DFT results

compound, symmetry, system, method, remark, maximum zone-center phonon frequency (no LO-TO splitting) [cm⁻¹], measured
rhombohedral graphite (carbon), "R-3m, rhombohedral", uniaxial strain ∥ [11-20]: +2%, rVV10, without LO-TO splitting, 1511, "unstrained C (diamond, Fd-3m): highest zone-centre phonon = 1332 cm⁻¹ (single crystal, T2g, Raman)"
ScSbV2O8, "P2, monoclinic", -, DFT-r2SCAN, without LO-TO splitting, 939, -
Al7P2As3Sb2, "R3m, rhombohedral", -, DFT-PBEsol, without LO-TO splitting, 436, -
ordered Ta0.25Nb0.75Mo, "Pmmm, orthorhombic", "uniaxial ε_[010] = +1.6%, ε⊥ = 0", PET-OMat-S (machine-learned potential), without LO-TO splitting, 241, -
hafnium(IV) oxide (HfO2), "Pmn21, orthorhombic", [100]–[010] shear strain: +3.38%, DFT-r2SCAN, without LO-TO splitting, 692, unstrained HfO2 (P21/c): highest zone-centre phonon = 773 cm⁻¹ (Raman scattering)
Cu8Ga, I4/mmm, -, PET-OMat-S (machine-learned potential), without LO-TO splitting, 212, -
ordered CdSe0.6Te0.4, "Imm2, orthorhombic", -, DFT-r2SCAN, without LO-TO splitting, 188, -
CuCo2Nb3, "P-3m1, trigonal", uniaxial strain ∥ [11-20]: +1%, MACE-MPA-0 (machine-learned potential), without LO-TO splitting, 247, -
pentacopper silicide (Cu5Si), "P-62m, hexagonal", "uniaxial ε_[11-20] = -3%, ε⊥ = 0", DFT-r2SCAN, without LO-TO splitting, 308, -
Sn3S2Se4, "P3m1, trigonal", -, HSE06+D3(BJ), without LO-TO splitting, 338, -
Sn2GeSi, R3m, -, PET-OMAD-S (machine-learned potential), without LO-TO splitting, 358, -
Al4CuNiIr2, "Cmmm, orthorhombic", -, MACE-MPA-0 (machine-learned potential), without LO-TO splitting, 380, -
Pb3HgSe3Te, "R3m, rhombohedral", at 8 GPa, GFN1-xTB (tight binding), without LO-TO splitting, 169, -
Al3CuRu2, "Cmmm, orthorhombic", -, HISS, without LO-TO splitting, 399, -
AlCuTa2, "I4/mmm, tetragonal", -, PET-OMAD-S (machine-learned potential), without LO-TO splitting, 441, -
ilmenite cadmium metastannate, "R-3, rhombohedral", -2.4% isotropic strain within the (10-10) plane, DFT-r2SCAN, without LO-TO splitting, 642, -